First-principles data

With r2SCAN, we obtain for Lu$_{2}$Si$_{2}$O$_{7}$ (Fd$\bar{3}$m) an optical dielectric constant of 3.82, a lowest zone-centre optical mode frequency of 41 1/cm and an ω$_{max}$(Γ) with LO–TO splitting of 806 1/cm.
With r2SCAN, we obtain for the (031) Cu$_{24}$Al$_{7}$Sn surface (Imm2) a γ$_{surf}$ of 1.47 J m⁻².
With r2SCAN, we obtain for tetragonal BaTiO$_{3}$ a calculated energy gap of 2.22 eV. Experimentally, it has a band gap of 3.55 eV (polycrystal, optical band gap).
Calculations on NOF (P212121) with r²SCAN+rVV10 yield a heat of formation of -0.51 eV atom⁻¹.
With r2SCAN, we obtain for InAlO$_{3}$ (C2/m) a bulk modulus B$_{0}$ of 163 GPa.
With r2SCAN, we obtain for monoclinic GdNbO$_{4}$ a crystal density of 6.85 g/cc, a decomposition energy (negative if stable) of -113 meV per atom and an atomization energy per atom of 7.05 eV atom⁻¹.
With r2SCAN, we obtain for Tb$_{2}$Co$_{2}$I (P6$_{3}$/mmc) a bulk modulus B$_{0}$ of 60 GPa.
With r2SCAN, we obtain for the (310) surface of WMo2Ni3Pd3 (Pmmn) (no spin) a γ$_{surf}$ of 2.20 J m⁻².
Calculations on the (0001) surface of Ag2Ta6N5 (P-3m1) with LDA yield a workfunction of 4.65 eV.
With r2SCAN, we obtain for FeTe (Cmme) a heat of formation of -0.13 eV atom⁻¹.
With HSE06, we obtain for BaHf$_{3}$TiV$_{7}$O$_{24}$ (P1) a calculated energy gap of 2.61 eV.
With r²SCAN+rVV10, we obtain for LiGaSe$_{2}$ (P2$_{1}$2$_{1}$2$_{1}$) a calculated direct band gap of 2.56 eV. As measured, LiGaSe2 (Pna21) has a band gap of 3.3 eV (powder, diffuse reflectance).
Calculations on CoRu$_{15}$Si$_{16}$ (Fm$\bar{3}$m) with r2SCAN yield a heat of formation of -0.61 eV atom⁻¹.
Calculations on LiH$_{2}$AsO$_{4}$ (Pna2$_{1}$) with r²SCAN+D4 yield a net spin moment of 0.00 μB/atom.
Calculations on La$_{4}$Pd$_{3}$O$_{10}$ (C2/m) with r2SCAN yield a crystal density of 6.92 g/cc, a decomposition energy (negative if stable) of 155 meV per atom, an atomization energy per atom of 5.63 eV atom⁻¹ and a DOS at the Fermi level of 0.24 per eV per atom.
With HSE06 with 20% exact exchange, we obtain for NaBa$_{7}$MnMo$_{7}$O$_{32}$ (P$\bar{4}$) (share: 20) a HSE06 band gap with 20% exact exchange of 2.33 eV.
With revTPSS, we obtain for ZrZn$_{4}$ (Fm$\bar{3}$m) a heat of formation of -0.28 eV atom⁻¹.
With r2SCAN, we obtain for KSn$_{2}$Ge$_{3}$ (R$\bar{3}$m) a crystal density of 4.43 g/cc, an atomization energy per atom of 3.20 eV atom⁻¹ and a DOS at the Fermi level of 0.318 per eV per atom.
Calculations on BeSi$_{2}$CN$_{2}$ (I$\bar{4}$m2) with HSE06 yield a calculated direct band gap of 3.69 eV, a crystal density of 3.27 g/cc and a decomposition energy (negative if stable) of 52 meV per atom.
Calculations on Ce$_{6}$UO$_{15}$ (P3m1) with r2SCAN yield a calculated direct band gap of 0.74 eV.
With r2SCAN, we obtain for a neutral Zn monovacancy (V$_{\mathrm{Zn}}$) in Ba$_{2}$ZnAlF$_{9}$ (Pnma) (Zn-rich) a formation energy of 8.56 eV.
With r2SCAN, we obtain for ThZr$_{5}$C$_{2}$N$_{4}$ (P2$_{1}$/m) a net spin moment of 0.00 μB/atom.
Calculations on sulvanite Cu$_{3}$NbS$_{4}$ with r²SCAN+rVV10 yield a shear modulus G of 29 GPa and a Young's modulus E of 71 GPa.
Calculations on a P dopant on a S site (P$_{\mathrm{S}}$) in Li$_{3}$Ba$_{3}$CuZnGe$_{2}$SiS$_{12}$ (P1) with the study of a defect (r²SCAN, against HSE06's band edges, with one trapped carrier's self-interaction removed) yield a ΔH$_{f}$ of the defect at E$_{F}$ = E$_{VBM}$ + E$_{g}$/2 in its most favorable growth limit of 1.49 eV and a photon energy at the acceptor emission maximum of 1.72 eV.
With r²SCAN+D4, we obtain for the (10$\bar{1}$1) 1T-SiTe$_{2}$ surface (P$\bar{3}$m1) a γ$_{surf}$ of 0.18 J m⁻².
Calculations on La$_{3}$Cu$_{3}$Bi$_{4}$ (I$\bar{4}$3d) (elements: metals) with r²SCAN+rVV10 (remark: another defect is cheaper) yield a formation energy of the most stable exchange antisite pair of 4.62 eV.
With r2SCAN, we obtain for the (0001) CaAu$_{3}$Cd$_{2}$ surface (P6$_{3}$/mmc) a γ$_{surf}$ of 0.72 J m⁻².
Calculations on HfTi$_{2}$N$_{3}$ (P$\bar{3}$m1) with r2SCAN yield a bulk modulus B$_{0}$ of 277 GPa.
Calculations on CaCu$_{2}$O$_{4}$ (I4$_{1}$/a) with r2SCAN yield a shear modulus G of 60 GPa and a Young's modulus E of 156 GPa.
Calculations on ThAgSbO (P4/nmm) with r2SCAN yield a calculated energy gap of 0.00 eV.
With r2SCAN, we obtain for MgBeAl$_{4}$Si$_{2}$N$_{8}$ (Pm) a volume per atom of 9.9 Å^3/atom.
Calculations on Si11C13 (P63cm) with HSE06 yield a calculated energy gap of 2.93 eV.